Experimentally, SnS (Pnma) has a volume of 24.54 Å³/atom (diffraction). Calculations on stannous sulfide [I41/amd] with r²SCAN+rVV10 yield a cell volume per atom of 23.9 Å³/atom. Calculations on LuOs2Ge2 [I4/mmm] with r²SCAN yield a cell volume per atom of 17.4 Å³/atom. Calculations on ScZn3 [P63/mmc] with r²SCAN+rVV10 yield a cell volume per atom of 15.9 Å³/atom. With r²SCAN, we obtain for LiNi2Ga3 [P6/mmm] a cell volume per atom of 14.9 Å³/atom. Calculations on Co3ScO6 [C2/m] with r²SCAN yield a cell volume per atom of 9.9 Å³/atom. Experiment gives ZnTeO3 (Pbca) a volume of 14.46 Å³/atom (diffraction). Calculations on ZnTeO3 [P63] with r²SCAN yield a cell volume per atom of 14.8 Å³/atom. With r²SCAN, we obtain for LiTi4Si4 [C2/m] a cell volume per atom of 14.7 Å³/atom. With GGA-PBE, we obtain for YVGe3 [P63/mmc] a cell volume per atom of 18.5 Å³/atom. With r²SCAN+rVV10, we obtain for BST 50/50 [Amm2] a cell volume per atom of 12.3 Å³/atom. With r²SCAN, we obtain for Ca3(BH4)3As [P-43m] a cell volume per atom of 10.9 Å³/atom. Calculations on FeIn3O6 [Ia-3] with r²SCAN+U yield a cell volume per atom of 12.4 Å³/atom. With r²SCAN, we obtain for PdPtBe [P4/mmm] a cell volume per atom of 12.5 Å³/atom. Calculations on AuInSiTe4 [I-4] with r²SCAN yield a cell volume per atom of 33.2 Å³/atom. Calculations on Sc2SnC MAX phase with r²SCAN+rVV10 yield a cell volume per atom of 18.1 Å³/atom. With r²SCAN, we obtain for LiGaSiTe4 [I-4] a cell volume per atom of 31.3 Å³/atom. With r²SCAN, we obtain for W3Pt [P63/mmc] a cell volume per atom of 15.7 Å³/atom. With r²SCAN+rVV10, we obtain for KBr2Cl [Pnma] a cell volume per atom of 29.4 Å³/atom. Experiment gives RhBi2 (P21/c) a volume of 24.14 Å³/atom (diffraction). With r²SCAN+rVV10, we obtain for RhBi2 [C2/m] a cell volume per atom of 25.1 Å³/atom. Calculations on Ti5ON4 [R-3m] with r²SCAN yield a cell volume per atom of 9.6 Å³/atom. Calculations on MgPH [Ama2] with r²SCAN yield a cell volume per atom of 17.6 Å³/atom. With r²SCAN+rVV10, we obtain for Ge7Sb2Se10 [Cm] a cell volume per atom of 23.8 Å³/atom. When PbClF (P4/nmm) is measured, the volume is 20.32 Å³/atom (diffraction). With GGA-PBEsol, we obtain for lead chloride fluoride [F-43m] a cell volume per atom of 22.9 Å³/atom. With rev-vdW-DF2, we obtain for RaAc2Te3S3 [Pmmn] a cell volume per atom of 30.2 Å³/atom. With r²SCAN+rVV10, we obtain for BiScBr6 [R-3] a cell volume per atom of 30.6 Å³/atom.